DFT results

hexagonal FeNiGe by LDA (VWN) => density of states within about 0.2 eV of the Fermi level 1.112 states/eV per atom, spin polarisation near the Fermi level -53.87 %, largest spin moment on one atom 2.157 μB
W2MoS6, nanosheet, +1.2% uniaxial strain along a shortest lattice vector by PBEsol => energy relative to the unstrained cell 1.635 meV/atom, uniaxial stress, positive in tension 1.632 N/m
demicheleite-(Cl) (BiSCl) [Pnma] by LDA => theoretical band gap 1.6 eV [lab value: band gap = 1.89 eV (SbSI type)]
NiAs-type CrSb, spins alternating (10-10) planes by PBEsol => density 7.422 g/cm³, mean distance to the nearest neighbour 2.689 Å [lab value: CrSb (hexagonal, P63/mmc): density = 7.11 g/cm³ (298 K)]
tetragonal Ru2Co2Cu3Al7 [P4mm], +2.4% biaxial strain in the (001) plane by PBE => lattice constant a 3.039 Å, lattice constant c 19.98 Å, density 6.296 g/cm³, mean distance to the nearest neighbour 2.551 Å, shortest distance from Ru to its first shell of neighbours 2.526 Å, longest distance from Ru to its first shell of neighbours 3.039 Å
HgMgS2 [P3m1] by SevenNet-l3i5+D3(BJ) (machine-learned potential) => energy of formation -0.8 eV per atom
orthorhombic KBiHf2O6 [Pmm2], -1.5% uniaxial strain along [100] by PBE => theoretical smallest direct gap 3.485 eV
tetragonal Cs2InYBrCl5 [I4mm] by PET-OMat-S (machine-learned potential) => lowest optical phonon at the zone centre (negative if imaginary) -31.69 cm⁻¹
orthorhombic HfZrNi2Al2 [Amm2], +2% biaxial strain in the (001) plane by PBEsol => lattice constant a 6.998 Å, lattice constant b 12.06 Å, lattice constant c 6.706 Å, density 7.762 g/cm³, mean distance to the nearest neighbour 2.546 Å, shortest distance from Zr to its first shell of neighbours 2.682 Å
trigonal MgZnO2 [P3m1], +3% biaxial strain in the (0001) plane by HSE06@PBE => theoretical band gap 3.5 eV [lab value: Mg0.5Zn0.5O (alloy): band gap = 4.5 eV (film, metastable solid solution)]
GeS, nanosheet, on the lattice of GeSe by PBE => mean distance to the nearest neighbour 2.391 Å, height between the outermost atoms 2.461 Å, mean distance from the S site to its 3 nearest neighbours 2.506 Å
CaSc2Si2 [P4mm] by PET-OMAD-S+D3(BJ) (machine-learned potential) (remark: without LO-TO splitting) => top optical phonon 399 cm⁻¹
ZrMoSe2Te2 [Cm], +2% uniaxial strain along [001] by PBE+D3(BJ) => volume 24 Å³ per atom
monoclinic ScGaAl2N4 [Pm], +5.4% shear strain between [001] and [010] by HSE06 => theoretical smallest direct gap 4.445 eV
orthorhombic Nb2Ti2CN3 [Cmmm], -2.25% uniaxial strain along [001] by PBE => density of states within about 0.2 eV of the Fermi level 0.401 states/eV per atom, energy relative to the unstrained cell 6.570 meV/atom, uniaxial stress, positive in tension -9.085 GPa
MgO [Fm-3m] by WC => mean electron mass 0.35 electron masses
rhombohedral MgCdS2 [R-3m] by PBE (remark: doubtful) => hole mass (harmonic mean over directions) 0.775 m_e
trigonal InGaAlP3 [P3m1], -2% biaxial strain in the (0001) plane by HSE06@PBE => theoretical smallest direct gap 1.899 eV
cubic Ba2PbTiO6 [Fm-3m] by PBEsol (remark: doubtful) => theoretical smallest direct gap 1.575 eV
orthorhombic Sc2InAlN4 [Pmmm], at 5 GPa by PBEsol => lattice constant a 3.081 Å, lattice constant b 4.433 Å, lattice constant c 6.236 Å, density 5.609 g/cm³, mean distance to the nearest neighbour 2.138 Å
monoclinic Cu2Al2SbPCl2 [C2], -1.6% biaxial strain in the (100) plane by HSE06 => theoretical band gap 1.9 eV
cubic Ti2Ni [Fd-3m], at 6 GPa by PBEsol (remark: doubtful: the cell may not be fully relaxed) => volume 14 Å³ per atom [lab value: Ti2Ni (Fd-3m) at ambient pressure: volume = 14.94 Å³/atom (diffraction)]
trigonal TaW2Mo3N6 [P3m1], +1.5% biaxial strain in the (11-20) plane by PBEsol => volume 12 Å³ per atom
cubic PbSn [Pm-3m] by r2SCAN => density of states within about 0.2 eV of the Fermi level 0.587 states/eV per atom